Simulation summary

Compound; Symmetry; System; Method; Remark; Average volume per atom [Å^3/atom]; experiment
LaNiCu2; R3m; -; r2SCAN meta-GGA; -; 18; -
CdI2-type SiS2; P-3m1, no. 164; -; rVV10; -; 19; SiS2 (I-42d): volume 21.34 Å³/atom (diffraction)
4H-SnS2; P63mc; -; PBEsol+D3; doubtful: it relaxed to a cell whose proportions differ from the given one's by over 8%; 22; -
Ta2SiGe3; Amm2; -; HISS; -; 15; -
PtCo3; Pm-3m; -; EAM (force field); -; 12; -
CaRhSi; P4/nmm, no. 129; -; LAK; -; 20; -
HfZrNi2Si2Ge2; Pmm2, no. 25; 1/1 superlattice; HSE06 hybrid DFT; -; 15; -
Hf2Zr2FeCoNi2; Amm2; 2 + 2 superlattice; SevenNet-0 (machine-learned potential); -; 16; -
cubic CdSe; F-43m, no. 216; -; DFT-LDA; -; 27; CdSe (P63mc): volume 28.05 Å³/atom (diffraction)
Mn2Ir5Rh5; Pmma, no. 51; 2/2 superlattice; DFT (PBEsol); -; 13; -
PdCuSe4; P2/m; -; DFT (PBEsol); -; 19; -
Hf2O; P-3m1, no. 164; -; DFT (PBEsol); -; 15; -
Ga2S2Te; I41md; -; PET-OMat-S (machine-learned potential); -; 27; -
Hf2Zr2CN2; P2, no. 3; 2/2 superlattice; r2SCAN meta-GGA; -; 14; -
Ti2Ni2SiGe; Pmc21; 4 + 4 superlattice; DFT (PBEsol); -; 13; -
CePt4; I4/mmm, no. 139; -; SevenNet-l3i5 (machine-learned potential); -; 19; -
wurtzite MgO; P63mc; -; rigid-ion Morse (force field); -; 12; MgO (Fm-3m): volume 9.34 Å³/atom (diffraction)
ZnMoO4; P2/c, no. 13; -; SevenNet-0 (machine-learned potential); -; 11; ZnMoO4 (P-1): volume 14.27 Å³/atom (diffraction)
CaBrCl; Cmmm, no. 65; 1/1 superlattice; SevenNet-l3i5 (machine-learned potential); -; 32; -
Sr4SeSTe2; Pmm2; -; PET-OMat-S (machine-learned potential); -; 34; -
CsCl-type RuAl; -; -; rSCAN; -; 13; volume 13.39 Å³/atom (diffraction)
Zr2SiGe3; Amm2; -; PET-MAD-S 1.6 (machine-learned potential); -; 18; -
BaSrC4; Cm; 1 + 1 superlattice; r2SCAN meta-GGA; -; 21; -
wurtzite HgTe; P63mc, no. 186; -; SCAN; -; 34; HgTe (F-43m): volume 33.85 Å³/atom (diffraction)
Ag2AuIn; P3m1, no. 156; -; DFT-LDA; -; 18; -
Zr4TaWAu2; P4/mmm, no. 123; 1/1 superlattice; SevenNet-l3i5 (machine-learned potential); -; 20; -
Pd2AlSn; Pmc21, no. 26; 1/1 superlattice; r2SCAN meta-GGA; -; 17; -
FeNiCo6Al4; Pmmm, no. 47; 2/2 superlattice; DFT (PBEsol); -; 11; -
ZrIn3; I4/mmm, no. 139; -; PET-OMat-S (machine-learned potential); -; 23; -
Ba2Ag2BiSb; P-6m2, no. 187; 1/1 superlattice; DFT (PBEsol); -; 31; -
BaSrMg2Si2; P4mm, no. 99; -; DFT (PBEsol); -; 26; -
orthorhombic LaTaO4; -; -; HSE06 hybrid DFT; -; 14; volume 13.72 Å³/atom (diffraction)